Computed values

Compound & Space group & Case & Theory & Result & lab value \\
\hline
Cs2S3 (dicesium trisulfide) & Cmc21 & - & r2SCAN+rVV10 & E_f -1.02 eV per atom & - \\
inverse spinel Mg2SnO4 & Imma & - & a hybrid's calculation of manganese's light (HSE06 ΔSCF on r2SCAN+U's structure, scaled to measurement) & luminescence energy of divalent manganese 2.457 eV & - \\
ilmenite-type nickel titanate & - & - & r2SCAN meta-GGA & Wulff-averaged surface energy 1.231 J m-2; equilibrium morphology flatness 1.42; crystal elongation from the Wulff construction 1; degree of sphericity of the equilibrium crystal habit 0.92; formation energy of a 5 nm nanoparticle -2.376 eV per atom & - \\
CaMn2Sb2 & P-3m1 & - & r2SCAN+rVV10 & highest magnetic moment on any atom 4.22 Bohr magnetons; magnetic polarization J 0.00 T & ordered moment = 3.46 μB (for Mn, neutron diffraction) \\
MgCu2Ge2 & I4/mmm & (102) surface & r2SCAN meta-GGA & E_vac − EF 4.32 eV & - \\
Rb2AgVSe4 & Fddd & - & r2SCAN+rVV10 & total magnetic moment per atom 0.00 μB/atom & - \\
Ta2Ni3Se8 (110) surface & Pbam & - & r2SCAN+rVV10 & CBM depth below vacuum (semi-local functional) 4.84 eV; semilocal IP 5.30 eV & - \\
Mg3Fe4V6O24 & P-1 & - & r2SCAN meta-GGA & E_f -2.40 eV per atom & - \\
NbNiAl & Amm2 & (100) surface & the study of adsorption in the RPA (on RPBE's orbitals and structures) & RPA energy of atop CO relative to its most stable non-atop site 0.27 eV & - \\
ZrRh2Cu & P4/mmm & - & r2SCAN+rVV10 & degree of current spin polarization (negative when minority-spin dominated) 0.00 %; √⟨v_F²⟩ 3.85 10⁵ m/s; lowest Drude plasma frequency in any crystal direction 3.75 eV; ρ0λ 11.5 10⁻¹⁶ Ω m²; resistivity × electron MFP, best axis 9.8 10⁻¹⁶ Ω m²; ρλ along the worst axis 17.6 10⁻¹⁶ Ω m² & - \\
Cd2Sn2AsP3 & C2 & - & derived from HSE06, and from the study of doping limits (r2SCAN+rVV10, against HSE06's band edges) & Fermi energy range ΔEF between the two doping limits 1.27 eV & - \\
MgGa2SnN4 & I-42m & - & r2SCAN meta-GGA & volume per atom 12.6 Å³/atom & - \\